Computed values

At the MACE-MPA-0 (machine-learned potential) level, the Ti-Mo compound TiMo (#221) shows a relative energy E_rel (reference: Cmmm structure) of 57.16 meV per atom.
At the DFT (LDA) level, Al₂AsSb (#115) shows an average volume per atom of 25 Å³ per atom.
At the DFT-PBE level, BST 50/50 (BaSrTi₂O₆) (#225) shows a formation enthalpy of -3.1 eV atom⁻¹.
At the SevenNet-l3i5+D3(BJ) (machine-learned potential) level, zirconium hafnium oxide (ZrHf₃O₈) (#21) (remark: without LO-TO splitting) shows a highest Γ-point phonon frequency of 797 cm^-1.
According to SevenNet-l3i5 (machine-learned potential), sodium copper aluminum oxide (NaCuAl₂O₄) (#187) has an average volume per atom of 11 Å³ per atom.
At the DFT (r2SCAN) level, lithium sodium chloride (LiNaCl₂) (#166) (P = 9 GPa) shows an average volume per atom of 16 Å³ per atom.
According to DFT (r2SCAN), AlB₂InSb₄ (#115) ((110) in-plane biaxial strain of +2%) has an electronic density of states near the Fermi level (within about 0.4 eV) of 0.113 states/eV per atom.
According to DFT-PBEsol, yttrium gallium nitride (YGaN₂) (#166) has a crystal density of 6.562 g/cm^3, an avg. NN distance rNN of 2.249 Å, an a of 3.277 Å, a unit-cell edge length c of 15.24 Å and an average of the 6 shortest interatomic distances from the Y site of 2.344 Å.
According to DFT-PBE, scandium cadmium indium oxide (ScCdInO₄) (#160) ((112̄0) in-plane biaxial strain of -1%) has a strain energy per atom of 1.296 meV per atom and a mean in-plane normal stress in the tension-positive convention of -1.457 GPa.
At the DFT-PBEsol level, cubic SrTiO3 (Pm-3m) (+1.6% uniaxial strain along [111]) shows an average volume per atom of 12 Å³ per atom. As measured, unstrained SrTiO3 (Pm-3m) has a volume of 11.91 Å³/atom (diffraction).
According to PBE0@PBE, calcium magnesium telluride (CaMgTe₂) (#156) ((0001) in-plane biaxial strain of +3.6%) has a calculated band-gap energy of 3.3 eV.
According to PBE0, M-yttrium orthotantalate (#15) has a calculated band-gap energy of 6.5 eV. Experimentally, it has a band gap of 5.0 eV (transmittance).
According to r²SCAN+D3(BJ), wurtzite zinc telluride (#186) has an average volume per atom of 28 Å³ per atom. Measurements on it find a volume of 27.59 Å³/atom (diffraction).
At the DFT-PBEsol level, ScVH2 (Pmmm) shows an average volume per atom of 10 Å³ per atom.
At the DFT-PBEsol level, a 2D sheet of digallium tritelluride (Ga₂Te₃) shows an electronic density of states near the Fermi level (within about 0.2 eV) of 0.454 states/eV per atom and a mean 2D Young's modulus of 46.22 N/m.
According to GW (G₀W₀@LDA), fluorite-type MgF2 (Fm-3m) (at 8 GPa) has a calculated band-gap energy of 11.4 eV. Experimentally, MgF2 (P42/mnm) at ambient pressure has an optical gap of 11.8 eV (single crystal).
At the rigid-ion Morse (force field) level, zirconium oxide (ZrO₂) (#137) ([001] axis strained uniaxially by -2.4%) (remark: doubtful: this method may have relaxed the cell to another structure than the given one; without LO-TO splitting) shows a highest Γ-point phonon frequency of 783 cm^-1. As measured, unstrained ZrO2 (tetragonal, P42/nmc) has a highest zone-centre phonon of 648 cm⁻¹ (powder, Raman spectroscopy).
According to HSE03, GeSi (#166) ([112̄0] axis strained uniaxially by +2%) has a calculated minimum vertical band gap of 1.064 eV.
At the rev-vdW-DF2 level, cubic ruthenium(VIII) oxide ((111) in-plane biaxial strain of +1.2%) shows a calculated minimum vertical band gap of 2.360 eV.
According to rSCAN, ilmenite-type magnesium metastannate (#148) (P = 2.5 GPa) has an effective mass of electrons of 0.33 m0.
According to MACE-MPA-0 (machine-learned potential), PbSnSeTe (P4/mmm) (+3% biaxial strain in the (001) plane) has a strain energy per atom of 16.24 meV per atom and a mean in-plane normal stress in the tension-positive convention of 2.539 GPa.
At the DFT-PBE level, a 2D sheet of yttrium(III) iodide (YI₃) (using the SbI₃ cell parameters) shows an ionisation energy of 6.6 eV.
According to DFT-PBE, PtNiGeSi (Pmn21) (+1.6% biaxial strain in the (100) plane) has a longest Ni–X distance (X = first-shell neighbor) of 2.998 Å and an out-of-plane strain ε⊥ for the (100) orientation of -1.886 %.
At the MACE-MPA-0 (machine-learned potential) level, Hg₆S₃Se₂Te (#156) shows a frequency of the lowest Γ-point optical mode (negative values denote imaginary frequencies) of 15.19 cm^-1.
At the PBE+D3(BJ) level, bismuth tantalum carbide (BiTaC₂) (#186) (using the BiVC₂ cell parameters) (remark: doubtful) shows a mh* (harmonic average over directions) of 0.274 m0.
According to DFT-PBE, periclase (magnesia) ((001) in-plane biaxial strain of -0.8%) has a mh* (harmonic average over directions) of 0.852 m0, a strain energy per atom of 1.345 meV per atom and a mean in-plane normal stress in the tension-positive convention of -2.573 GPa.
At the DFT-PBE level, hcp Li (P63/mmc) (+1.8% shear strain between [11-20] and [1-100]) shows an avg. NN distance rNN of 3.031 Å, a distance from lithium to the closest atom in its first coordination shell of 3.031 Å and a longest Li–X distance (X = first-shell neighbor) of 3.078 Å.
At the r²SCAN+D3(BJ) level, tantalum tin sulfide (TaSnS₄) (#164) (remark: doubtful) shows an electronic density of states near the Fermi level (within about 0.4 eV) of 0.353 states/eV per atom.
According to DFT-PBEsol, tin titanium oxide (SnTiO₂) (#174) has an electronic density of states near the Fermi level (within about 0.4 eV) of 0.445 states/eV per atom.
At the DFT-PBE level, AlAs₄BGa₂ (#156) ([11̄00] axis strained uniaxially by -3%) shows a calculated band-gap energy of 0.0 eV.
According to DFT-PBE, the Ag-Pd-Sn compound Ag₂PdSn (#6) ((001) in-plane biaxial strain of -2%) has a longest Pd–X distance (X = first-shell neighbor) of 3.146 Å and an out-of-plane strain ε⊥ for the (001) orientation of 2.799 %.
According to DFT-PBE, In₄N₃P (#215) has a frequency of the lowest Γ-point optical mode (negative values denote imaginary frequencies) of 93.78 cm^-1.